First-principles data

the 2D heterostructure BiITe/WSeS was studied in r²SCAN+rVV10 with HSE06 band edges (remark: this method failed a lab check: barrier for holes), where its valence band offset (bottom layer relative to the top layer) equals -0.167 eV.
Within HSE06 + spin-orbit coupling, Sb₂S₃ (antimony trisulfide) [R-3m] is found to have an intrinsic S at room temperature of -488 μV K⁻¹.
Within DFT-r2SCAN, CaPO3 [P21/c] is found to have an electron-polaron mass m_pol of 2.8 mₑ.
Within r²SCAN+rVV10, BaAg₂SnSe₂S₂ [C2] is found to have a u_rms(Sn) along a at 298 K of 0.108 Å, an rms vibrational amplitude of Sn in the b direction at 298 K of 0.111 Å, a u_rms of Sn along c at 298 K of 0.102 Å, a u_rms(Se) along a at 298 K of 0.124 Å, an rms vibrational amplitude of Se in the b direction at 298 K of 0.118 Å and a u_rms of Se along c at 298 K of 0.115 Å.
Within r²SCAN+rVV10, K₂CeScS₄ [P2/m] is found to have a sulfur 3p occupation number per atom of 4.9 and a DOS-weighted average of E − E_VBM over occupied S 3p states of -3.43 eV.
Within DFT-r2SCAN, iridium-193 Mössbauer spectra of CaNiIr₂Al₄ [R-3m] is found to have an electric quadrupole splitting at the iridium nucleus of 0.10 mm/s.
Fe2Ni7 [P-31m] was studied in r²SCAN + spin-orbit coupling, where its local orbital moment on Fe for spin quantisation along the c axis equals 0.058 μ_B and its Fe orbital moment for magnetization along [1 −1 0] equals 0.049 μ_B.
Co₂S₃ (cobalt(III) sulfide) [P-31c] was studied in DFT-r2SCAN, where its asymptotic Curie temperature equals 82 K.
Within DD-RSH-CAM, V on Ga's site in ZnInGaO4 [R3m] is found to have a classical hole capture barrier from the configuration coordinate diagram (initial charge 0) of 0.41 eV and a luminescence band maximum for radiative capture of a hole by the defect with charge 0 of 1.49 eV.
Within DFT-r2SCAN, β-mercury tetraborate is found to have a mercury electric field gradient (Vzz) of -7.60 ×10²¹ V/m², an EFG asymmetry parameter η at the Hg site of 0.42, an abs(CQ) for Hg of 71.1 MHz and a highest ν_NQR(Hg) of 36.6 MHz.
Sn (101) on top of TaN (11-20) [P-62m] was studied in r²SCAN+rVV10, where its contact potential difference (CPD) equals -0.85 eV.
Sc2Se3 [Fddd] was studied in r²SCAN + spin-orbit coupling (remark: The undoped crystal's own electrons and holes change the coefficient by 10 μV/K or more up to 10¹⁸ per cm³ at 900 K, and the second set's often at heavier doping and lower temperature too. Those values hang on the gap, and on giving electrons and holes the same relaxation time. r2SCAN usually makes a gap too narrow. HSE06 gives these bands a gap of 1.30 eV), where its intrinsic Scc(600 K) equals 11 μV K⁻¹ and its intrinsic Scc(900 K) equals -5 μV K⁻¹.
ZrMnRu₂ [P4/mmm] was studied in r²SCAN + spin-orbit coupling, where its local orbital moment on Mn for spin quantisation along the c axis equals 0.027 μ_B, its local orbital moment on Ru for spin quantisation along the c axis equals 0.018 μ_B, its orbital magnetic moment of manganese with spins along the a axis equals 0.028 μ_B and its orbital magnetic moment of ruthenium with spins along the a axis equals 0.026 μ_B.
Hole transport in ordered Ba₀.₅Sr₁.₅Si [Pmc2₁] was studied in r²SCAN + spin-orbit coupling (remark: The undoped crystal's own electrons and holes change the coefficient by 10 μV/K or more up to 10¹⁹ per cm³ at 600 K and up to 10²⁰ at 900 K, and the second set's often at heavier doping and lower temperature too. Those values, of which some even have their sign reversed, hang on the gap, and on giving electrons and holes the same relaxation time. r2SCAN usually makes a gap too narrow. HSE06 gives these bands a gap of 0.56 eV), where its 300 K Seebeck coefficient when doped to 1e+21 carriers per cubic centimeter equals 48 μV K⁻¹.
Sr₄MgZn₂ [R-3m] was studied in DFT-r2SCAN, where its total magnetic moment per atom equals 0.00 Bohr magnetons per atom.
Within DFT-r2SCAN, Sc₄PtGe₃ [Pmm2] is found to have a platinum electric field gradient (Vzz) of 18.1 ×10²¹ V/m² and an EFG asymmetry parameter η at the Pt site of 0.86.
Ca₃AuSn₃Bi₂ [P-62m] was studied in r²SCAN+rVV10, where its abs(CQ) for Au equals 81.5 MHz and its highest ν_NQR(Au) equals 40.8 MHz.
Au on Ba's site in BaAuSF [Cmme] was studied in r²SCAN with HSE06 band edges (remark: further charges may be stable), where its E_CBM - E(2-/3-) equals 0.15 eV.
a PtSn₄ contact on ZnO (000-1) was studied in DFT-r2SCAN, where its interface energy equals 1.06 J/m^2.
Pt₆Al₂B [Fm-3m] was studied in DFT-r2SCAN, where its platinum electric field gradient (Vzz) equals -9.25 ×10²¹ V/m² and its EFG asymmetry parameter η at the Pt site equals 0.00.
Gold-197 Mössbauer spectra of NiAu₂F₈ [C2] was studied in r²SCAN+rVV10, where its electric quadrupole splitting at the gold nucleus equals -2.99 mm/s, its gold electric field gradient (Vzz) equals -27.8 ×10²¹ V/m² and its EFG asymmetry parameter η at the Au site equals 0.27.
Within DFT-r2SCAN, the 193Ir Mössbauer spectrum of CaIrZnGe2 [I-4m2] is found to have an electric quadrupole splitting at the iridium nucleus of -1.15 mm/s, an iridium electric field gradient (Vzz) of -7.49 ×10²¹ V/m² and an EFG asymmetry parameter η at the Ir site of 0.00.
Ca₂GaAl₇ [P4mm] was studied in DFT-r2SCAN, where its electron population outside the atomic regions per formula unit equals 0.62.
Within DFT-r2SCAN, Ca₅Al₂N₄ [Cmce] is found to have an E above hull of 38 meV/atom, an E_coh of 4.40 eV/atom, an electronic DOS g(EF) of 0.10 per eV per atom, a band-structure Sommerfeld coefficient γ_band of 2.5 mJ/(mol K²) and a volumetric mass density of 2.65 g/cm³.
A vacant indium site in ordered In₀.₂₅Ga₀.₇₅As [P-43m] was studied in DFT-HSE06, where its E(3+/1+) - E_VBM equals 0.36 eV, its E_CBM - E(3+/1+) equals 0.64 eV, its E(2-/3-) - E_VBM equals 0.64 eV and its E_CBM - E(2-/3-) equals 0.35 eV.
A pair made of a vacant oxygen site and a silicon atom occupying an aluminum lattice site in theta-alumina was studied in DFT-HSE06 (remark: some electrons of Si_Al–v_O(-4) may be the host's own; Si_Al–v_O(-4) may not be converged), where its metastable E(3-/4-) - E_VBM equals 6.29 eV and its metastable E_CBM - E(3-/4-) equals 0.29 eV.
Within DFT-HSE06, a chlorine atom occupying a sulfur lattice site in Cu₁₀Te₄S₁₃ [Cm] (site 4b, x/a = 0.37, y/b = 0.37, z/c = 0.52) (remark: further charges may be stable) is found to have an E(0/1-) - E_VBM of 0.82 eV and an E_CBM - E(0/1-) of 0.43 eV.
RuSi (100) covered by Pd₂Ge (10-10) was studied in r²SCAN+rVV10 with HSE06 band edges (remark: this method failed a lab check: a barrier's change between two metals on one substrate), where its n-type barrier height equals 0.41 eV and its p-type barrier height equals 0.23 eV.
Within DFT-r2SCAN, HfFeCoGa [F-43m] is found to have an electronic DOS g(EF) of 0.46 per eV per atom and a band-structure Sommerfeld coefficient γ_band of 4.36 mJ/(mol K²).
chalcopyrite copper aluminum disulfide [I-42d] (structure relaxed at the r²SCAN level) was studied in G0W0 from r²SCAN, plus r²SCAN's shift by spin-orbit coupling, where its theoretical band gap Eg equals 3.31 eV. In experiments on CuAlS2 (I-42d), the band gap is 3.49 eV (300 K, optical).
Iridium-193 Mössbauer spectra of AuIrS₂ [R-3m] was studied in DFT-r2SCAN, where its electric quadrupole splitting at the iridium nucleus equals 2.24 mm/s, its iridium electric field gradient (Vzz) equals 14.6 ×10²¹ V/m² and its EFG asymmetry parameter η at the Ir site equals 0.00.
A vacant molybdenum site in ordered W₀.₅Mo₀.₅S₂ [Cmm2] was studied in DFT-HSE06 (remark: further charges may be stable), where its E(0/1-) - E_VBM equals 0.50 eV.